Calculations on a sheet of GaSF with HSE06 hybrid DFT yield a theoretical widest gap near the Fermi level of 4.658 eV and a theoretical gap between filled and empty levels of 4.658 eV.
Calculations on copper replacing zinc (Cu$_\text{Zn}$) (site 3 of 5) in MgZn$_{5}$O$_{6}$ (space group Pm, no. 6) (1 out of 10) with DFT (PBEsol) yield a theoretical widest gap near the Fermi level of 0.208 eV and a theoretical gap between filled and empty levels of 0.000 eV.
With r2SCAN+rVV10, we obtain for CsIO3 (space group Pmn21) a theoretical widest gap near the Fermi level of 3.636 eV and a theoretical gap between filled and empty levels of 3.636 eV. In experiments on CsIO3 (R3m), the band gap is 4.2 eV (powder).
With HSE06+D3(BJ), we obtain for HfSn3S2Se6 (space group Pm) a theoretical widest gap near the Fermi level of 0.370 eV and a theoretical gap between filled and empty levels of 0.370 eV.
With HSE06 hybrid DFT, we obtain for Mg2RuH4 (space group Cmcm) a theoretical widest gap near the Fermi level of 1.633 eV and a theoretical gap between filled and empty levels of 1.633 eV.
With HISS, we obtain for RbLiTe (space group P4/nmm) a theoretical widest gap near the Fermi level of 3.425 eV and a theoretical gap between filled and empty levels of 3.425 eV.
Calculations on Mn substituting for Fe in Fr3FeF6 (space group Fm-3m) (1 in 4) with r2SCAN+rVV10 yield a theoretical widest gap near the Fermi level of 1.941 eV and a theoretical gap between filled and empty levels of 0.000 eV.
Calculations on SrPtWO$_{6}$ (space group P312, no. 149) with optB86b-vdW yield a theoretical widest gap near the Fermi level of 1.887 eV and a theoretical gap between filled and empty levels of 1.887 eV.
With DFT-LDA, we obtain for hafnium replacing zirconium (Hf$_\text{Zr}$) in a sheet of ZrSnSe$_{4}$ (1 out of 4) a theoretical widest gap near the Fermi level of 0.423 eV and a theoretical gap between filled and empty levels of 0.423 eV.
With r2SCAN meta-GGA, we obtain for Bi substituting for Sn (site 1 of 2) in Ge3Sn2SiN8 (space group Pm) (1 in 4) a theoretical widest gap near the Fermi level of 0.654 eV and a theoretical gap between filled and empty levels of 0.000 eV.
Calculations on chlorine replacing oxygen (Cl$_\text{O}$) (next to 1 Ca and 2 Sn) in K$_{2}$CaSnO$_{4}$ (space group P2/m, no. 10) (1 out of 16) with HSE06 hybrid DFT yield a theoretical widest gap near the Fermi level of 3.163 eV and a theoretical gap between filled and empty levels of 0.000 eV.
Calculations on Sr$_{3}$CaS$_{4}$ (space group Cmmm, no. 65) with DFT (PBEsol) yield a theoretical widest gap near the Fermi level of 2.241 eV and a theoretical gap between filled and empty levels of 2.241 eV.
With HSE06 hybrid DFT, we obtain for Pd substituting for Ge in orthorhombic CuGeO3 (space group Pmma) (12.5% Pd) (remark: not the ground state; doubtful) a theoretical widest gap near the Fermi level of 0.917 eV, a theoretical gap between filled and empty levels of 0.793 eV, a net spin moment of the cell of 4 μB and a largest spin moment on one atom of 1.598 μB. As measured, undoped CuGeO3 (Pmma) has an optical gap of 3.5 eV (roughly, at an unstated temperature, from the absorption edge).
With HSE06 hybrid DFT, we obtain for a neutral selenium interstitial (Se$_\text{i}$) in RaGa$_{2}$SiSe$_{6}$ (space group P1, no. 1) (30 atoms/cell) a theoretical widest gap near the Fermi level of 2.690 eV and a theoretical gap between filled and empty levels of 2.690 eV.
With HSE06 hybrid DFT, we obtain for Ge substituting for As in Fr3Cu3As2 (space group R-3m) (1 in 8) (remark: doubtful) a theoretical widest gap near the Fermi level of 0.685 eV.
Calculations on carbon replacing nitrogen (C$_\text{N}$) (site 2 of 5) in CsSrN$_{9}$ (space group C2/c, no. 15) (1 out of 36) with HISS (remark: doubtful) yield a theoretical widest gap near the Fermi level of 2.947 eV.